Computed values

- gamma-phosphorus(V) nitride (space group Imm2), +1.2% biaxial strain in the (001) plane: PBEsol a-axis length 2.650 Å, cell length b 13.07 Å, lattice constant c 4.393 Å, ρ_calc 3.558 g/cm3, nearest-neighbor distance averaged over all atoms 1.669 Å, shortest N–X distance (X in the first shell) 1.586 Å [measured: P3N5 (Imm2): a = 2.617 Å (powder, synchrotron XRD, on the paper's own axes); unstrained P3N5 (γ, Imm2): density = 3.65 g/cm³]
- octalithium plumbate (space group R-3): PBEsol a-axis length 5.535 Å, lattice constant c 15.64 Å, ρ_calc 4.305 g/cm3, nearest-neighbor distance averaged over all atoms 1.930 Å, shortest O–X distance (X in the first shell) 1.875 Å, first-shell O bond distance (max.) 2.199 Å [measured: a = 5.543, c = 15.63 Å (diffraction)]
- LaScSi2O7 (space group C2), at 8 GPa: PBEsol a-axis length 6.850 Å, cell length b 8.430 Å, lattice constant c 4.606 Å, ρ_calc 4.450 g/cm3, nearest-neighbor distance averaged over all atoms 1.720 Å, shortest La–X distance (X in the first shell) 2.309 Å
- Ti2Ag (space group I4/mmm), -1% biaxial strain in the (001) plane: PBEsol a-axis length 2.870 Å, lattice constant c 12.04 Å, ρ_calc 6.814 g/cm3, nearest-neighbor distance averaged over all atoms 2.803 Å, shortest Ag–X distance (X in the first shell) 2.870 Å, first-shell Ag bond distance (max.) 2.899 Å [measured: unstrained Ti2Ag (MoSi2 type (C11b), I4/mmm): a = 2.96, c = 11.85 Å (converted to the accepted unit cell)]
- MoAl5 (space group P6322): r²SCAN a-axis length 4.870 Å, lattice constant c 8.825 Å, ρ_calc 4.231 g/cm3, nearest-neighbor distance averaged over all atoms 2.736 Å, shortest Mo–X distance (X in the first shell) 2.734 Å, first-shell Mo bond distance (max.) 2.811 Å [measured: a = 4.912, c = 8.86 Å (diffraction); MoAl5 (phase not stated): density = 3.981 g/cm³ (X-ray)]
- Li2La2Zr3Se10 (space group I4/mmm), at 4 GPa: PBEsol a-axis length 5.084 Å, lattice constant c 29.32 Å, ρ_calc 5.940 g/cm3, nearest-neighbor distance averaged over all atoms 2.618 Å, average distance from the Zr site to its 6 nearest neighbors 2.595 Å
- MnFe3 (space group C2/m): LDA a-axis length 7.954 Å, cell length b 2.396 Å, lattice constant c 4.151 Å, ρ_calc 9.485 g/cm3, nearest-neighbor distance averaged over all atoms 2.392 Å, lattice parameter β (conventional cell) 100.0 degrees
- Er3FeCrS7 (space group P63): PBE a-axis length 9.313 Å, lattice constant c 6.295 Å
- Co2IrNiAs2 (space group P-62m), -1% biaxial strain in the (0001) plane: PBE a-axis length 6.360 Å, lattice constant c 6.764 Å, ρ_calc 10.90 g/cm3, nearest-neighbor distance averaged over all atoms 2.374 Å, shortest Co–X distance (X in the first shell) 2.438 Å, first-shell Co bond distance (max.) 2.977 Å
- In6AlP4As3 (space group R3m), +1% uniaxial strain along [0001]: PBEsol a-axis length 4.167 Å, lattice constant c 72.46 Å, ρ_calc 4.866 g/cm3, nearest-neighbor distance averaged over all atoms 2.537 Å, shortest Al–X distance (X in the first shell) 2.372 Å, first-shell Al bond distance (max.) 2.496 Å
- ordered Cd0.5Zn0.5Te (space group Pmn21), -1% biaxial strain in the (001) plane: r²SCAN a-axis length 4.411 Å, cell length b 7.719 Å, lattice constant c 7.366 Å, ρ_calc 5.734 g/cm3, nearest-neighbor distance averaged over all atoms 2.682 Å, shortest Zn–X distance (X in the first shell) 2.630 Å
- ZrGa3 (space group I4/mmm): PBE a-axis length 3.917 Å, lattice constant c 9.182 Å, ρ_calc 7.080 g/cm3, nearest-neighbor distance averaged over all atoms 2.770 Å [measured: a = 3.971, c = 8.729 Å (diffraction)]
- ordered W0.5Mo0.5Te2 (space group P-3m1), +1.5% biaxial strain in the (0001) plane: rev-vdW-DF2 a-axis length 3.588 Å, lattice constant c 27.94 Å, ρ_calc 8.427 g/cm3, nearest-neighbor distance averaged over all atoms 2.744 Å, shortest W–X distance (X in the first shell) 2.746 Å, first-shell W bond distance (max.) 2.746 Å
- YNi4B (space group P6/mmm), -1.5% uniaxial strain along [11-20]: PBEsol a-axis length 4.910 Å, lattice constant c 6.900 Å, ρ_calc 7.785 g/cm3, nearest-neighbor distance averaged over all atoms 2.223 Å, shortest Y–X distance (X in the first shell) 2.805 Å, first-shell Y bond distance (max.) 3.450 Å
- HgMg2SeTe2 (space group P3m1): PBEsol a-axis length 4.473 Å, lattice constant c 10.83 Å, ρ_calc 5.160 g/cm3, nearest-neighbor distance averaged over all atoms 2.691 Å, shortest Hg–X distance (X in the first shell) 2.784 Å, first-shell Hg bond distance (max.) 2.807 Å
- Ti8C5 (space group R-3m), -1.5% uniaxial strain along [0001]: PBE a-axis length 6.152 Å, lattice constant c 14.65 Å, ρ_calc 4.595 g/cm3, nearest-neighbor distance averaged over all atoms 2.112 Å, shortest Ti–X distance (X in the first shell) 2.102 Å, first-shell Ti bond distance (max.) 2.164 Å [measured: unstrained Ti8C5 (trigonal ordered, R-3m): a = 6.115, c = 14.9 Å]